We ran r2SCAN+U on Cs1 Fe1 O5 P1 (P-1, #2) and found that its largest atomic moment is 3.81 μB, its magnetisation is 0.00 T and its lead of parallel spins over the best other order is -135 meV per magnetic atom.

We ran r2SCAN+U on the zinc platinum chromium oxide ZnPtCrO3 (P1, #1) and found that its volume is 11 Å³/atom.

We ran r2SCAN meta-GGA on CaFe2O4 (calcium ferrite) (P1, #1) and found that its bulk modulus is 95 GPa. When CaFe2O4 (Pnma) is measured, the bulk modulus is 181 GPa (synchrotron powder diffraction in a diamond anvil cell).

We ran HSE06 hybrid DFT on Br2 I2 Rb1 Tl1 (Pnma, #62) and found that its volume is 50 Å³/atom.

When the calcium nickel selenide CaNi3Se4 (R-3m, #166) is calculated with r2SCAN meta-GGA, the formation energy is -0.8 eV/atom.

When NbV4Ga3 (Im-3m) is calculated with r2SCAN meta-GGA, the shear modulus is 50 GPa and the Young's modulus is 134 GPa.

We ran r2SCAN meta-GGA on MgMn2Zn (Fm-3m) and found that its magnetic moment is 0.0 μB/atom.

We ran r2SCAN meta-GGA on YFeRhSi2 (P4/nmm) and found that its formation energy is -0.9 eV/atom.